First-principles data

We ran PBE on rhombohedral NiZnSe₂ (R3̄m) and found that its E_form is -0.2 eV/atom.

When rock-salt LiBr (Fm-3m) is calculated with PBE, the calculated E_gap is 4.9 eV. When it is measured, the band gap is 7.6 eV (rock salt, mostly low-temperature values).

We ran PBE on a (101̄0) slab of trigonal PdCo₂ (P3̄m1) (6.8 Å film) and found that its work function is 4.7 eV.

We ran PBEsol on a (100) slab of tetragonal In₃As₂Sb (I4̄m2) (4.4 Å film) and found that its specific surface energy is 0.4 J/m^2.

We ran PW91 on a (112̄0) slab of wurtzite GaAs (P6₃mc) (10.0 Å film) and found that its valence band maximum below the vacuum level is 5.2 eV. Measurements on GaAs (F-43m) find an ionisation energy of 5.56 eV.

We ran r2SCAN on the (100) surface of AlCu (C2/m) (3.8 Å film) and found that its mean distance to the closest neighbouring atom is 2.523 Å, its slab thickness d between the centres of the outermost atoms is 2.178 Å and its shortest nearest-neighbor distance is 2.500 Å.

When ScInN2 (R-3m) is calculated with PBEsol, the unit-cell parameter a is 3.252 Å, the length of lattice vector c is 15.57 Å, the volumetric mass density is 6.562 g cm⁻³, the mean distance to the closest neighbouring atom is 2.264 Å and the average distance between Sc and its 6 nearest neighbours is 2.245 Å.

We ran PBEsol on Se substituting for I (Se_{I}) in tetragonal Cs₂FI (P4/mbm) (1 in 8) and found that its substitutional energy is 2.4 eV.

We ran HSE06@PBE on 3R-MoTe2 (R3m) and found that its calculated direct gap E_g,dir is 1.566 eV. When MoTe2 (P63/mmc) is measured, the smallest direct gap is 1.06 eV (spectroscopic ellipsometry).

We ran SevenNet-l3i5 (machine-learned potential) on F substituting for O (F_{O}) (site 3 of 3) in rhombohedral ordered Mg₀.₆Zn₀.₄O (R3̄m) (1 in 20) and found that its substitutional energy is 0.6 eV.

We ran HSEsol on a (100) slab of monoclinic ordered Hf₀.₅Ti₀.₅O₂ (C2) (4.9 Å film) and found that its valence band maximum below the vacuum level is 9.2 eV.

When an isolated sheet of VCrO₂Cl₂ is calculated with r²SCAN+rVV10 (remark: doubtful), the EA is 5.6 eV.

When a (001) slab of monoclinic PtPdSi₂ (P2₁/m) (18.2 Å film) is calculated with PBE, the work function is 4.7 eV.

When a (100) slab of orthorhombic ordered In₀.₈Al₀.₂Sb (Imm2) (4.6 Å film) is calculated with PET-MAD-S 1.6+D3(BJ) (machine-learned potential), the specific surface energy is 0.5 J/m^2.

We ran HSE06 on rhombohedral PbZnSeTe (R3m) and found that its calculated direct gap E_g,dir is 1.183 eV.

When a (100) slab of tetragonal ZrO₂ (P4₂/nmc) (5.4 Å film) is calculated with HSE06@PBE, the calculated direct gap E_g,dir is 4.385 eV. As measured, ZrO2 (tetragonal, P42/nmc) has a smallest direct gap of 5.87 eV (film, nanostructure, 5 nm layers in Al2O3 nanolaminate, Al2O3 absorption subtracted, optical transmission and reflection).

We ran PBE on Ta substituting for Zr (Ta_{Zr}) (site 1 of 2) in orthorhombic ordered Hf₀.₂₅Zr₀.₇₅O₂ (Amm2) (1 in 6) and found that its net spin magnetic moment per cell is 0.969 Bohr magnetons.

When a (100) slab of monoclinic Pb₆S₅Se (C2/m) (12.6 Å film) is calculated with PBEsol, the valence band maximum below the vacuum level is 4.5 eV.

When the (0001) surface of trigonal Te (P3221) (15.9 Å film) is calculated with PBEsol, the specific surface energy is 0.5 J/m^2.

When rhombohedral Au₃Y₃SeS₅ (R3) is calculated with PET-OMat-S (machine-learned potential), the modulus of rigidity (Hill average) is 12.11 GPa, the Young's modulus E in the Hill approximation is 33.40 GPa, the maximum phonon frequency at Γ (simulation cell) is 292.3 cm⁻¹, the Poisson's ratio (Hill) is 0.379, the longitudinal wave velocity of the polycrystalline aggregate is 3.211 km s⁻¹ and the polycrystalline shear wave velocity is 1.417 km s⁻¹.

When Li substituting for Mg (Li_{Mg}) in CsCl-type MgSc (1 in 16) is calculated with r2SCAN, the substitutional energy is 0.6 eV.

When P substituting for S (P_{S}) in trigonal Mg₂Zn₂SSe₃ (P3m1) (1 in 4) is calculated with HSE03, the calculated largest gap near E_F is 2.293 eV, the calculated gap between the highest occupied and lowest unoccupied levels is 0.000 eV, the net spin magnetic moment per cell is 1 Bohr magnetons and the highest spin magnetic moment among all atomic sites is 0.279 Bohr magnetons.

When the (110) surface of HfZrO4 (I41/a) (3.6 Å film) is calculated with PBEsol, the specific surface energy is 1.0 J/m^2.

We ran PBEsol on tetragonal ZrGa₃ (I4/mmm) (remark: doubtful: it includes the strain energy of another functional's geometry) and found that its E_form is -0.5 eV/atom.